DFT results

Task: estimate the r2SCAN result for Au2HfAl (Fm-3m).
Answer: magnetization M 0.00 μB/atom

Task: estimate the r2SCAN result for RbB6 (Pm-3m).
Answer: G-modulus 119.1 GPa and modulus of elasticity in tension 278 GPa

Q: What does r2SCAN give for ScGa (Pm-3m)?
A: The crystal density is 5.11 g/cm^3, the cohesive energy is 4.07 eV atom⁻¹ and the D(EF) is 0.39 per eV per atom.

Q: What does r2SCAN+rVV10 give for rhombohedral BaTiO3 (R3m)?
A: The magnetization M is 0.00 μB/atom.

Task: estimate the HSE06 result for FeP4 (C2221).
Answer: calculated min. direct gap 2.18 eV
Experimentally, FeP4 (monoclinic, P21/c) has a band gap of 0.32 eV (300 K, thermal gap, twice the resistivity activation energy, resistivity vs temperature).

Q: What does r2SCAN+rVV10 give for K2CoO2 (Ibam)?
A: The volume is 16.3 Å^3/atom.

Q: What does PBE give for Y3Ga5 (Cmcm)?
A: The crystal density is 5.97 g/cm^3, the ΔE vs. competing phases is 5 meV atom⁻¹, the cohesive energy is 3.88 eV atom⁻¹ and the D(EF) is 0.51 per eV per atom.

Q: What does HSE06 with spin-orbit coupling give for RbLiAu2Te2 (Cmme)?
A: The minimum direct gap minus fundamental gap from HSE06 with spin-orbit coupling is 0.04 eV and the SOC-induced band gap narrowing (HSE06) is 0.04 eV.

Task: estimate the r2SCAN result for Li6SrON2 (R3m).
Answer: formation enthalpy -0.93 eV atom⁻¹

Task: estimate the r2SCAN result for D019 Fe3Ga.
Answer: crystal density 8.07 g/cm^3, ΔE vs. competing phases 38 meV atom⁻¹, cohesive energy 4.30 eV atom⁻¹ and D(EF) 0.49 per eV per atom

Q: What does r2SCAN give for Zr3Rh2PtSn3 (Imm2)?
A: The formation enthalpy is -0.91 eV atom⁻¹.

Q: What does r2SCAN give for BaTcO3 (Pm-3m)?
A: The maximum local moment m_max is 1.49 μB, the saturation magnetic polarisation Js is 0.00 T and the FM stabilisation energy against the most favourable competing order is -413 meV per magnetic atom.

Task: estimate the r2SCAN+U result for Cs2Co2O5 (P-43m).
Answer: maximum local moment m_max 2.81 μB, saturation magnetic polarisation Js 0.00 T and FM stabilisation energy against the most favourable competing order -286 meV per magnetic atom

Q: What does PBE give for HfMo5Si4 (Amm2)?
A: The bulk elastic modulus is 208 GPa.

Task: estimate the r2SCAN result for Sr3CaB8O16 (P-1).
Answer: formation enthalpy -2.91 eV atom⁻¹

Task: estimate the r2SCAN+U result for Ba2NiMnO6 (Fm-3m).
Answer: maximum local moment m_max 2.60 μB, saturation magnetic polarisation Js 0.64 T, modulus of the electron spin polarization P(EF) 99 % and FM stabilisation energy against the most favourable competing order 56 meV per magnetic atom

Task: estimate the an estimate of Eu²⁺'s light (r2SCAN+U ΔSCF and a learned potential's force constants, scaled to measurement) result for Ba3Si4B4O17 (P1).
Answer: estimated Eu²⁺ 5d–4f emission energy 2.61 eV

Task: estimate the PBE result for URh3B2 (P6/mmm).
Answer: crystal density 11.89 g/cm^3, ΔE vs. competing phases 17 meV atom⁻¹, cohesive energy 6.52 eV atom⁻¹ and D(EF) 1.08 per eV per atom

Q: What does r2SCAN give for LiSc2Ga3 (P63/mmc)?
A: The volume is 17.7 Å^3/atom.

Q: What does r2SCAN give for CePtSi2 (Cmcm)?
A: The volume is 19.1 Å^3/atom.
Experimentally, it has a volume of 18.99 Å³/atom (diffraction).

Task: estimate the r2SCAN result for LaMnPO (P4/nmm).
Answer: crystal density 5.49 g/cm^3, ΔE vs. competing phases -162 meV atom⁻¹ and cohesive energy 5.58 eV atom⁻¹

Task: estimate the r2SCAN result for Na4(O2)3 (I-4m2).
Answer: crystal density 2.39 g/cm^3, ΔE vs. competing phases 36 meV atom⁻¹, cohesive energy 3.09 eV atom⁻¹ and D(EF) 0.56 per eV per atom

Q: What does r2SCAN+U give for CsCrO2 (Fdd2)?
A: The volume is 18.2 Å^3/atom.

Task: estimate the r2SCAN result for Fe2TaTe4 (I-42m).
Answer: formation enthalpy -0.19 eV atom⁻¹

Task: estimate the PBEsol result for CuF3 (R-3c) (compare: mixture).
Answer: GGA-PBEsol atomic volume 11.57 Å^3/atom, energy of formation ΔEf (GGA-PBEsol) -1.351 eV atom⁻¹ and largest atomic magnetic moment calculated with the PBEsol functional 0.79 μB

Q: What does r2SCAN+rVV10 give for CaRu2SiAs (I4mm)?
A: The crystal density is 6.69 g/cm^3, the ΔE vs. competing phases is 20 meV atom⁻¹, the cohesive energy is 5.48 eV atom⁻¹ and the D(EF) is 0.55 per eV per atom.

Task: estimate the r2SCAN+rVV10 result for RbCr3O8 (C2/m).
Answer: volume 15.0 Å^3/atom

Q: What does PBEsol+DMFT at 600 K give for LaMnO3 (P21/c) (double counting: following, kelvin: 600)?
A: The relative spectral weight of the magnetic ions at the poorer edge of that gap is 69 %.

Q: What does r2SCAN give for chalcopyrite CdSiAs2 (I-42d)?
A: The formation enthalpy is -0.20 eV atom⁻¹.
In experiments on it, the formation enthalpy is -74.5 kJ/mol, or -0.193 eV/atom.

Q: What does r2SCAN+U give for Cr2O3F (Cc)?
A: The maximum local moment m_max is 2.14 μB, the saturation magnetic polarisation Js is 0.98 T, the modulus of the electron spin polarization P(EF) is 100 % and the FM stabilisation energy against the most favourable competing order is 50 meV per magnetic atom.

Q: What does r2SCAN+U give for FePdCl6 (C2)?
A: The volume is 24.8 Å^3/atom.

Task: estimate the HSE06 result for Bi2TeI (R-3m).
Answer: calculated min. direct gap 0.28 eV